Calculations on NbWAlC (P63mc) with DFT (PBE) yield a volume per atom of 14.0 Å^3/atom.
With DFT (PBEsol), we obtain for HP3-SiS2 a VRH shear modulus G of 19.24 GPa, an isotropic Young's modulus in the Voigt–Reuss–Hill (VRH) scheme of 46.62 GPa, a c11 of 54.34 GPa, a c12 of -3.30 GPa and a c13 of 26.29 GPa.
Calculations on CuAgAl2S4 (I-4) with DFT-LDA yield a hole effective mass (harmonic mean over directions) of 0.704 m₀, a VRH shear modulus G of 29.84 GPa, an isotropic Young's modulus in the Voigt–Reuss–Hill (VRH) scheme of 80.65 GPa, a maximum zone-centre phonon frequency ω_max of the modelled cell of 457.2 1/cm, a mixing energy relative to CuAlS2 and AgAlS2 in the I-42d structure of 9.304 meV per atom and a Poisson's ratio (Voigt–Reuss–Hill average) of 0.351.
With r2SCAN meta-GGA, we obtain for NbW3 (Pm-3m) a volume per atom of 16.8 Å^3/atom.
Calculations on sphalerite ZnSe (-1% biaxial strain parallel to (001)) with PBE0@PBE yield a calculated minimum direct band gap of 3.135 eV. As measured, unstrained ZnSe (sphalerite, F-43m) has a band gap of 2.58 eV (at Γ).
With EAM (force field), we obtain for Zr2Ag (I4/mmm) (-0.75% biaxial strain in the (001) plane) (remark: doubtful: it relaxed to a cell whose proportions differ from the given one's by over 8%) a volume per atom of 21.4 Å^3/atom. Experimentally, unstrained Zr2Ag (I4/mmm) has a volume of 21.08 Å³/atom (diffraction).
Calculations on wurtzite InN (P63mc) (-1.2% biaxial strain in the (0001) plane) with DFT (PBEsol) yield a (0001) out-of-plane strain of 0.939 %.
Calculations on L12 MgAg3 (Pm-3m) (-0.8% biaxial strain in the (001) plane) with WC yield a volume per atom of 17.2 Å^3/atom. As measured, unstrained MgAg3 (Pm-3m) has a volume of 17.34 Å³/atom (diffraction).